We ran HSE on trigonal Pa3SmNd2O12 [P-3m1, no. 164] (remark: 4f levels left out) and found that its calculated Eg is 5.0 eV. We ran HSE on trigonal SnBaGe [P3m1, no. 156] (remark: without spin-orbit coupling) and found that its calculated Eg is 0.1 eV. We ran r²SCAN+rVV10 on orthorhombic ZnGeN2 and found that its calculated Eg is 2.3 eV. As measured, ZnGeN2 (Pna21) has a band gap of 3.4 eV (direct). When monoclinic Ta2Sr4O9 [P21/c, no. 14] is calculated with r²SCAN, the calculated Eg is 4.2 eV. In experiments on Ta2Sr4O9 (cubic), the band gap is 4.81 eV (powder). When hexagonal ordered Ba0.5Sr0.5As [P-62m, no. 189] is calculated with r²SCAN, the calculated Eg is 0.6 eV. We ran HSE on SiO2 [I41/amd] and found that its calculated Eg is 8.4 eV. In experiments on SiO2 (phase not stated), the band gap is 8.8 eV (approximate value). When cubic BiBO3 [P213, no. 198] is calculated with HSE06 with spin-orbit coupling, the calculated Eg is 4.0 eV. We ran HSE on monoclinic Na22Sb7S31 [P2, no. 3] and found that its calculated Eg is 1.6 eV. When triclinic As18H16S22 [P1, no. 1] is calculated with DD-RSH-CAM with r²SCAN's spin-orbit coupling, the calculated Eg is 3.2 eV. When monoclinic TaMgBiCaO6 [P21, no. 4] is calculated with DD-r²SCANH with spin-orbit coupling, the calculated Eg is 4.9 eV. We ran GW (G0W0 from r²SCAN) on tetragonal VBO4 [I-4, no. 82] and found that its calculated Eg is 5.3 eV. When LiCa2ZnN [P4/mmm] is calculated with r²SCAN, the calculated Eg is 0.0 eV. When tetragonal N8H32MnO32I7 [P-4, no. 81] is calculated with HSE06+D3, the calculated Eg is 3.9 eV. We ran r²SCAN+D4 on triclinic PtNiP4 [P-1, no. 2] and found that its calculated Eg is 0.3 eV. We ran HSE on trigonal TiGa2Se4 [P3m1, no. 156] and found that its calculated Eg is 0.6 eV. When fergusonite YNbO4 [C2/c] is calculated with HSE, the calculated Eg is 5.3 eV. In the lab, YNbO4 (C2/c) shows an optical gap of 4.4 eV (at an unstated temperature, from Tauc plots of transmittance, on a single crystal). When tetragonal SrC2 [I4/mmm, no. 139] is calculated with HSE, the calculated Eg is 3.0 eV. When monoclinic ZnPSe2S [C2/m, no. 12] is calculated with HSE, the calculated Eg is 2.5 eV. We ran HSE on trigonal La2O2Se [P-3m1, no. 164] and found that its calculated Eg is 3.4 eV. When SC16 GaAs is calculated with r²SCAN, the calculated Eg is 0.0 eV. Experiment gives GaAs (phase not stated) a band gap of 1.43 eV (low-temperature grown). When orthorhombic ThB2O5 [Pmn21, no. 31] is calculated with HSE, the calculated Eg is 6.0 eV. When trigonal PbAs2O6 [P-31m, no. 162] is calculated with HSE, the calculated Eg is 3.8 eV. When V2WMo2O12 [P21/c] is calculated with r²SCAN+rVV10, the calculated Eg is 0.6 eV. When hexagonal VNb2Ba3O9 [P63mc, no. 186] is calculated with HSE, the calculated Eg is 1.2 eV.